- orthorhombic HfZrPd2 [Pmmm]: HISS lowest q = 0 optical phonon frequency ν_opt (minus sign if imaginary) 78.13 cm-1
- tetragonal Al3P2N [P-4m2]: r2SCAN0 computed band gap 3.07 eV
- ScAl2N3 [I-4m2]: mTASK computed min. direct gap 3.805 eV
- monoclinic Sc2InAlN4 [Pm]: SOGGA (remark: without LO-TO splitting) highest phonon wavenumber at q = 0 (without LO–TO splitting) 670 cm-1
- trigonal GaSnSb [P-3m1], -1.5% uniaxial strain along [1-100]: DFT (r2SCAN) a 4.418 Å, c 10.91 Å, ρ_calc 5.528 g/cm^3, ⟨dNN⟩ 2.643 Å, shortest Sb–neighbor distance in the first coordination shell 2.701 Å, first-shell Sb bond distance (max.) 2.825 Å
- cubic Sr2Rh [Fm-3m]: optB88-vdW cell volume per atom 30.5 A^3/atom
- tetragonal Al5As4Sb [I-4m2], +0.5% uniaxial strain along [001]: hybrid DFT (HSE06) computed min. direct gap 1.846 eV
- K2Li4PSb [Pmm2]: PBEsol+D4 polycrystalline transverse sound velocity 2.410 km s⁻¹, θD from the mean sound velocity 277.5 K
- tetragonal Ni6Ga4AlIn [I4/mmm]: DFT-PBEsol enthalpy of formation -0.39 eV per atom
- monoclinic In4N3Sb [Pm]: DFT (r2SCAN) ρ_calc 6.664 g/cm^3, ⟨dNN⟩ 2.250 Å, a 6.235 Å, cell length b 3.687 Å, c 6.756 Å, conventional unit-cell parameter β 91.23 deg
- monoclinic CuAuF4 [C2/m]: DFT (LDA) magnetic moment 0.00 μB per atom
- monoclinic In6Bi3Te2Se [C2/m]: hybrid DFT (HSE06) average DOS within approximately ±0.4 eV of the Fermi level 0.334 states/eV per atom
- InS [Fmm2]: PBEsol+D3(BJ) lowest q = 0 optical phonon frequency ν_opt (minus sign if imaginary) 37.76 cm-1
- orthorhombic YSc2GaN4 [Pmmm]: mBJ direction-averaged hole mass mh (harmonic mean) 0.474 mₑ
- tetragonal BaAg2PtSi [I4mm]: DFT-PBEsol ρλ product along [001] 14.84 10⁻¹⁶ Ω m²
- monoclinic Ba2SnO4 [P21/m], at 4 GPa: rSCAN computed min. direct gap 3.545 eV
- WC-type MoP, +3% biaxial strain in the (11-20) plane: DFT (LDA) average DOS within approximately ±0.2 eV of the Fermi level 0.399 states/eV per atom, average electron speed at the Fermi level 6.151 10⁵ m/s, ΔE vs. the undeformed cell 37.39 meV per atom, direction-averaged in-plane stress σip (positive for tension) 13.89 GPa
- HfS [P63/mmc]: DFT (r2SCAN) (remark: without LO-TO splitting) highest phonon wavenumber at q = 0 (without LO–TO splitting) 315 cm-1
- triclinic AlPS2Se2 [P1]: DFT-PBEsol (remark: doubtful) direction-averaged hole mass mh (harmonic mean) 0.813 mₑ
- orthorhombic PbO [Imm2], -0.8% biaxial strain in the (001) plane: MACE-MPA-0 (machine-learned potential) cell volume per atom 22.3 A^3/atom [lab value: unstrained PbO (P4/nmm): volume = 19.88 Å³/atom (300 K, diffraction)]
- Sc3NiCu2 [P4/mmm], on the lattice of Sc3NiZn2: DFT (LDA) average DOS within approximately ±0.2 eV of the Fermi level 0.794 states/eV per atom
- cubic CaMgZnAl [F-43m], at 6 GPa: hybrid DFT (HSE06) lowest q = 0 optical phonon frequency ν_opt (minus sign if imaginary) 138.8 cm-1
- tetragonal HfSc5Ru4Ga2 [I4/mmm]: OFR2 average DOS within approximately ±0.4 eV of the Fermi level 0.414 states/eV per atom, ΔH_mix relative to Sc3Ru2Ga (P4/mmm) and Hf3Ru2Ga (P4/mmm) -49.29 meV per atom
- LuYRu2Si2 [P4mm]: optB86b-vdW computed band gap 0.00 eV
- 1T-HfSe2 [P-3m1], at 1.5 GPa: PET-OMat-S+D3(BJ) (machine-learned potential) cell volume per atom 23.4 A^3/atom
- hexagonal SnWS4 [P-6m2]: HSE06+D3(BJ) lowest q = 0 optical phonon frequency ν_opt (minus sign if imaginary) -34.17 cm-1
- beta-ZrSi [Cmcm], -1.2% uniaxial strain along [010]: DFT-PBEsol lowest q = 0 optical phonon frequency ν_opt (minus sign if imaginary) 162.3 cm-1
- Hg2Pb2AsP2Sb [C2]: DFT-PBEsol enthalpy of formation 0.19 eV per atom
- NaLiCu2S2 [Imm2]: DFT-PBEsol enthalpy of formation -0.69 eV per atom
- tetragonal Sr2Cu2NiO2Se2 [I4/mmm]: DFT-PBEsol enthalpy of formation -1.34 eV per atom
- tetragonal PtPd2Cu [P4/mmm]: DFT-PBEsol average DOS within approximately ±0.2 eV of the Fermi level 0.944 states/eV per atom, average electron speed at the Fermi level 3.955 10⁵ m/s, VRH shear modulus G 66.41 GPa, Hill Young's modulus EH 180.7 GPa, C11 268.4 GPa, C12 177.5 GPa
- monoclinic KTlTeSe4 [Cm], +1.6% biaxial strain in the (001) plane: MN12-SX computed min. direct gap 1.700 eV